Computed values

At the SevenNet-l3i5 (machine-learned potential) level, tetragonal Cu2PtAl3 intermetallic (P4/mmm, no. 123) shows an elastic stiffness constant C11 of 90.87 GPa, an elastic stiffness constant C12 of 114.8 GPa, an elastic stiffness constant C13 of 118.9 GPa, an elastic stiffness constant C33 of 161.9 GPa and an elastic stiffness constant C44 of 40.41 GPa.

In experiments on unstrained Fe2O3 (hematite (alpha), R-3c), the band gap is 2.03 eV (powder, UV-vis diffuse reflectance). At the r2SCAN level, post-perovskite iron(III) oxide (Cmcm, no. 63) (biaxial ε_∥ = +1.2%, (010) plane) shows a calculated bandgap of 0.0 eV.

At the PBEsol level, tetragonal LiTaPt2 intermetallic (P4/mmm, no. 123) shows a DOS near E_F (about ±0.2 eV) of 0.535 states/eV per atom, an isotropic shear modulus μ (Hill approximation) of 86.19 GPa, a polycrystalline Young's modulus (Hill) of 216.8 GPa, an elastic stiffness constant C11 of 292.9 GPa, an elastic stiffness constant C12 of 105.4 GPa and an elastic stiffness constant C13 of 103.6 GPa.

At the r2SCAN level, Sc5Rh4Cu (P4/mmm) (remark: doubtful: it includes the strain energy of another functional's geometry) shows a formation energy per atom of -0.9 eV atom⁻¹.

At the RPA@r2SCAN level, ZrMn2P2 (I4/mmm) (remark: doubtful: it includes the strain energy of another functional's geometry) shows a formation energy per atom of -0.8 eV atom⁻¹.

At the PET-OMAD-S (machine-learned potential) level, monoclinic strontium zinc arsenide (Sr2Zn2As3) (C2/m, no. 12) (biaxial ε_∥ = -2.4%, (001) plane) shows an elastic strain energy of 8.656 meV per atom and an avg. in-plane stress (+ = tension) of -2.561 GPa.

At the LDA level, Sc2Ag2Cu2InSn (P-4m2) shows a calculated bandgap of 0.0 eV.

At the r2SCAN level, triclinic Sn3Ge3SeS3Te2 (P1, no. 1) (remark: doubtful: the gap is so narrow that the bands may be crossed or inverted) shows a calculated bandgap of 0.1 eV.